Computed values

SrMg (Cmmm)
functional: GGA-PBE
DOS near EF (about ±0.4 eV): 0.896 states/eV per atom

Au2CuSn3 (R-3c)
functional: GGA-PBEsol
bulk modulus B: 91 GPa

ordered BaSe0.25S1.75 (P1)
functional: MACE-MPA-0+D3(BJ) (machine-learned potential)
formation energy from the elements: -1.54 eV/atom

Cu4OS (P-43m)
functional: SevenNet-0 (machine-learned potential)
formation energy from the elements: -0.22 eV/atom

ordered Sn0.3Si0.7 (R3m)
functional: LDA
calculated energy gap between occupied and unoccupied states: 0.022 eV

Ga3Al2P4As (Imm2), (100) facet, 7.9 Å slab
functional: GGA-PBE
VBM depth below vacuum: 5.44 eV

WC-type niobium nitride, (11-20) facet, 8.8 Å slab
functional: PW91
remark: doubtful: it includes the strain energy of another functional's geometry
specific surface energy: 3.05 J m-2

WIrO4 (Cmmm)
functional: PET-OMat-S (machine-learned potential)
remark: doubtful: it relaxed to a cell whose proportions differ from the given one's by over 8%
lowest ω_opt(Γ) (< 0 if imaginary): 134.9 cm-1

LaYNb2O8 (C2)
functional: GGA-PBEsol
mean La–neighbor distance (8 nearest neighbors): 2.456 Å
mean Y–neighbor distance (8 nearest neighbors): 2.372 Å

Ta3Ge4Si2 (C2), (001) facet, 6.7 Å slab
functional: LDA
remark: doubtful: it includes the strain energy of another functional's geometry
specific surface energy: 2.44 J m-2

SiGe (Pmma), neutral Si-on-Ge antisite, 32-atom cell
functional: GGA-PBE
average outward movement of the atoms coordinating the defect site: -0.044 Å
greatest distance moved by any host atom: 0.045 Å

ordered Si0.5Ge2.5N4 (Pm), neutral Ge monovacancy (site 2 of 5), relative to the pure elements, supercell of 28 atoms
functional: LDA
remark: doubtful: it includes the strain energy of another functional's geometry
formation energy E_f: 9.93 eV

La6PbSn (P4/mmm)
functional: GGA-PBE
lattice parameter a: 5.072 Å
lattice parameter c: 10.16 Å

W3MoGeSi7 (Pm), substitutional Al impurity at the Si site (site 6 of 7), Al doping level: 14.3%
functional: r²SCAN
DOS near EF (about ±0.4 eV): 0.237 states/eV per atom

KNaCu2Mo2N4 (P-42m)
functional: PET-OMAD-S (machine-learned potential)
cell volume per atom: 15.5 Å³/atom

Ga2CO (P3m1), neutral Ga vacancy (next to 1 C and 3 O), 36-atom cell
functional: GGA-PBEsol
average outward movement of the atoms coordinating the defect site: 0.495 Å
greatest distance moved by any host atom: 0.962 Å

VSiC2 (P3m1), B substituting for Si (site 2 of 2), 1 in 8
functional: r2SCAN+SOC
remark: doubtful: it includes the strain energy of another functional's geometry
ΔE_sub: 1.90 eV

Sr3P4 (Fdd2), (010) surface, 12.9 Å film
functional: GGA-PBEsol
VBM depth below vacuum: 3.32 eV

PtNiGe2 (Pmc2_1), (010) facet, 12.1 Å slab
functional: PET-OMat-S (machine-learned potential)
specific surface energy: 1.44 J m-2

LuIn3 (Pm-3m), (111) facet, 7.7 Å slab
functional: GGA-PBE
E_vac − EF: 3.94 eV

LiMg2Ga (Fm-3m), (110) facet, 6.9 Å slab
functional: GGA-PBEsol
calculated band-gap energy: 0.00 eV

beta-yttrium disilicate, (110) facet, 10.7 Å slab
functional: GGA-PBE
calculated band-gap energy: 4.25 eV

β-thorium tetrachloride, (110) facet, 17.9 Å slab
functional: r2SCAN+D3(BJ)-ATM
VBM depth below vacuum: 8.53 eV

RuAl2 (I4/mmm), (110) facet, 8.8 Å slab
functional: SCAN
E_vac − EF: 4.54 eV

rutile titanium dioxide (P4_2/mnm), (100) facet, 11.5 Å slab
functional: r²SCAN
VBM depth below vacuum: 7.97 eV
expt.: TiO2 (P42/mnm): ionisation energy = 7.57 eV (single crystal, (001) face, UPS work function plus XPS valence-band edge)

ordered MoS0.75Te1.25 (Cm)
functional: HSE
calculated max. energy gap near EF: 0.985 eV
calculated energy gap between occupied and unoccupied states: 0.985 eV

GaAs (gallium arsenide), (110) facet, 10.2 Å slab
functional: HSE06@PBE
VBM depth below vacuum: 5.28 eV
expt.: ionisation energy = 5.4 eV (single crystal, (110) face, cleaved surface, photoelectric yield spectra)

Na2PdI2Br4 (I4/mmm)
functional: GGA-PBEsol
formation energy from the elements: -0.87 eV/atom

GeCrTe3 (R-3)
functional: LDA
remark: doubtful: it includes the strain energy of another functional's geometry
formation energy from the elements: -0.08 eV/atom

Bi3Sb3Se4S2 (P3m1), neutral Se monovacancy (site 1 of 4), simulation box of 36 atoms
functional: rev-vdW-DF2
remark: doubtful
DOS near EF (about ±0.4 eV): 0.241 states/eV per atom

Mg2TiGeO6 (R3), substitutional Au impurity at the Mg site (site 1 of 2), site fraction 1/8
functional: rSCAN
calculated energy gap between occupied and unoccupied states: 0.906 eV

rhombohedral bismuth selenide (R-3m), freestanding sheet, 2 monolayers
functional: PBE0@PBE
VBM depth below vacuum: 6.24 eV